Compound & Space group & Case & Theory & Remark & Result & lab value \\
\hline
vacancy-ordered double perovskite PtCs2Cl6 & No. 225 & -0.8% uniaxial strain along [110] & PBEsol & - & volume 29.3 Å³/atom & unstrained PtCs2Cl6 (Fm-3m): volume = 29.35 Å³/atom (diffraction) \\
hexagonal ZnTe & No. 181 & -1% biaxial strain in the (10-10) plane & MACE-MPA-0 (machine-learned potential) & - & energy relative to the unstrained cell 1.602 meV/atom; mean in-plane stress, positive in tension -0.976 GPa & - \\
chalcopyrite GaAgS2 & - & -1.6% biaxial strain in the (110) plane & RS-DDH & - & computed smallest direct gap 2.243 eV & unstrained GaAgS2 (I-42d): band gap = 2.62 eV (298 K) \\
monoclinic Sn6AgNi2 & No. 12 & +0.75% biaxial strain in the (001) plane & r2SCAN & - & longest distance from Ni to its first shell of neighbours 2.846 Å; strain normal to the (001) plane -0.779 % & - \\
SrPbTe2 & P4/mmm & - & r2SCAN & - & shear modulus (Hill average) 22.14 GPa; Young's modulus (Hill average) 55.72 GPa; elastic constant C11 67.92 GPa; elastic constant C12 36.52 GPa; elastic constant C13 10.32 GPa & - \\
tetragonal Hg2Mg3Te5 & No. 119 & - & PBEsol & without LO-TO splitting & highest zone-center phonon 274 cm-1 & - \\
rhombohedral P13C2 & No. 166 & - & HSE06 & - & lowest optical phonon at the zone centre (negative if imaginary) -216.6 cm⁻¹ & - \\
monoclinic Al2Ga3As4Sb & No. 8 & - & PBEsol+D3 & doubtful: it includes the strain energy of another functional's geometry & formation energy -0.30 eV/atom & - \\
In6GaN7 & R3 & +1.2% uniaxial strain along [1-100] & PBEsol & - & energy relative to the unstrained cell 0.972 meV/atom; uniaxial stress, positive in tension 1.853 GPa & - \\
orthorhombic GaMnZr2Hf3Sb2 & No. 38 & spins alternating (001) planes & HSE06 & - & magnetic moment 0.00 μB/atom & - \\
trigonal Al6Cu3Rh & No. 156 & - & LAK & doubtful: the cell isn't fully relaxed & volume 15.2 Å³/atom & - \\
Hf2Co2Au & P4/mbm & - & PBEsol+SOC & - & density of states within about 0.2 eV of the Fermi level 0.913 states/eV per atom & - \\